Computed values

## bcc potassium(001), film 10.4 angstroms in thickness
r2SCAN results
remark: doubtful: it includes the strain energy of another functional's geometry
γ_surf: 0.12 J m⁻²
expt.: K (Im-3m): mean surface energy = 0.12 J/m²

## lautite (CuAsS) (space group Pnma), neutral S vacancy, 24-atom cell, from the pure elements
r²SCAN+D3(BJ) results
remark: doubtful: it includes the strain energy of another functional's geometry
formation enthalpy: 2.32 eV

## InScYN3 (space group P3m1), neutral antisite Y on the In sublattice (Y(In)), 24-atom supercell, referenced to the pure elements
PET-OMat-S (machine-learned potential) results
formation enthalpy: -3.93 eV

## PtPdSe2S2 (space group P21/c)
PBE results
remark: doubtful: it includes the strain energy of another functional's geometry
formation energy per atom: -0.20 eV atom⁻¹

## Sn2HfS5Se, isolated sheet
r2SCAN results
E_vac − E_CBM: 5.61 eV

## Ge7Si (space group R3), As at the Ge position (As(Ge)) (site 2 of 3), substituted fraction x = 1/28
PBEsol results
near-Fermi-level density of states (DOS, window half-width ≈ 0.4 eV): 0.243 states/eV per atom

## fluorite-type Al2Cu (space group Fm-3m), (110) surface, 8.2 Å film
PBEsol results
remark: doubtful
near-Fermi-level density of states (DOS, window half-width ≈ 0.2 eV): 0.536 states/eV per atom

## Pt2GeSi (space group P21/m), Ga at the Si position (Ga(Si)), substituted fraction x = 1/8
PET-OMat-S (machine-learned potential) results
ΔE_sub: -0.10 eV

## MgSnN2 (magnesium tin nitride) (space group P3m1), (11-20) face, film 8.6 angstroms in thickness
SevenNet-0+D3(BJ) (machine-learned potential) results
γ_surf: 1.47 J m⁻²

## theta-alumina(001) (space group C2/m), film 21.9 angstroms in thickness
PBEsol results
E_vac − E_CBM: 3.74 eV
expt.: Al2O3 (amorphous): electron affinity = 3 eV

## CdI2-type hafnium diselenide, isolated sheet, 2L
PBE+D3(BJ) results
calculated min. direct gap: 1.417 eV
expt.: bulk HfSe2 (1T, P-3m1): smallest direct gap = 2.02 eV (reflectivity)

## ScLuSiGeO7 (space group P1)
r2SCAN results
remark: doubtful: it includes the strain energy of another functional's geometry
ΔH_mix relative to LuScSi2O7 (C2) and LuScGe2O7 (C2): 6.446 meV per atom

## Zn2SSe (space group P3m1)
PBE results
unit-cell parameter a: 3.948 Å
lattice parameter c: 6.484 Å
density ρ: 4.587 g cm⁻³
⟨dNN⟩: 2.391 Å
minimum interatomic distance: 2.360 Å

## Pd2GeSi(001) (space group P21/m), film 6.3 angstroms in thickness
LDA results
remark: doubtful: it includes the strain energy of another functional's geometry
γ_surf: 1.44 J m⁻²

## In5P4As (space group R3m), (11-20) surface, 8.5 Å film
PBEsol results
calculated band gap: 1.08 eV

## Ga4Al4P3As5 (space group Pm), neutral Al vacancy (site 4 of 4), 32-atom cell
r2SCAN results
largest atomic spin magnetic moment: 0.238 μ_B

## AlZnScO4(11-20) (space group R3m), film 4.8 angstroms in thickness
PBE results
remark: doubtful: it includes the strain energy of another functional's geometry
γ_surf: 1.22 J m⁻²

## HfTiSi2 (space group Pmn21), (100) surface, 7.4 Å film
PBE results
γ_surf: 1.87 J m⁻²

## Pb2SnSr (space group P4/mmm)
WC results
formation energy per atom: -0.46 eV atom⁻¹

## AlN (aluminum nitride) (space group F-43m), (110) face, film 14.0 angstroms in thickness
PBE results
E_vac − E_VBM: 5.61 eV
expt.: AlN (P63mc): ionisation energy = 9.5 eV (air-exposed epitaxial film, unchanged after sputter and anneal, synchrotron ARUPS)

## half-Heusler SnPtTi
PBEsol results
unit-cell parameter a: 6.154 Å
density ρ: 10.31 g cm⁻³
⟨dNN⟩: 2.665 Å
average distance from Sn to its 4 nearest neighbors: 2.665 Å
expt.: a = 6.16 Å (diffraction)

## CuCsO2 (space group Cmcm), Zn at the Cu position (Zn(Cu)), 25% Zn-doped
PBEsol results
unit-cell parameter a: 5.210 Å
length of lattice vector b: 12.10 Å
lattice parameter c: 5.521 Å
average distance from the impurity site to the 4 nearest atoms: 1.904 Å
per-atom volume change ΔV/V0: 1.296 %

## HfSiO4 (space group F-43m), (110) surface, 11.7 Å film
PBE results
E_vac − E_CBM: 4.74 eV

## galena (PbS) (space group Fm-3m), (001) surface, 14.9 Å film
WC results
E_vac − E_CBM: 3.49 eV
expt.: PbS (Fm-3m): electron affinity = 4.6 eV (300 K)

## TaHfC2(11-20) (space group R-3m), film 6.4 angstroms in thickness
SevenNet-0 (machine-learned potential) results
γ_surf: 2.93 J m⁻²

## 2H-tantalum disulfide, isolated sheet, 1-layer
MACE-MPA-0 (machine-learned potential) results
remark: doubtful: it includes the strain energy of another functional's geometry
formation energy per atom: -1.05 eV atom⁻¹

## Fe (iron) (space group Fmmm), substitutional Ru dopant (Ru(Fe)), (110)-oriented, in-plane biaxial strain of -1.2%, 1 of 32 sites doped
LDA results
near-Fermi-level density of states (DOS, window half-width ≈ 0.4 eV): 1.398 states/eV per atom
spin polarization near the Fermi level: -0.60 %
cell spin magnetic moment: 0.417 μ_B
largest atomic spin magnetic moment: 1.424 μ_B

## ScBi2FeO6 (space group R3), Pb substituting for Bi (site 1 of 2), 1 in 6
PBE results
ΔE_sub: 0.71 eV

## Ga4SeS3 (space group Cm), isolated sheet, 1-layer
PBE+D3(BJ) results
remark: doubtful
direction-averaged hole mass mh (harmonic mean): 3.108 m0

## TiZrHfCN2 (space group Amm2)
PBE results
density ρ: 8.612 g cm⁻³
⟨dNN⟩: 2.223 Å
unit-cell parameter a: 4.505 Å
length of lattice vector b: 4.504 Å
lattice parameter c: 13.59 Å
average distance from Zr to its 6 nearest neighbors: 2.269 Å

## NiPtCoFe (space group Pmmm), Cu at the Co position (Cu(Co)), 12.5% Cu-doped
PBEsol results
near-Fermi-level density of states (DOS, window half-width ≈ 0.4 eV): 0.828 states/eV per atom
spin polarization near the Fermi level: -41.44 %
cell spin magnetic moment: 42.98 μ_B
largest atomic spin magnetic moment: 2.881 μ_B

## Sc2CO(10-10) (space group R-3m), film 5.6 angstroms in thickness
LDA results
remark: doubtful: it includes the strain energy of another functional's geometry
γ_surf: 2.96 J m⁻²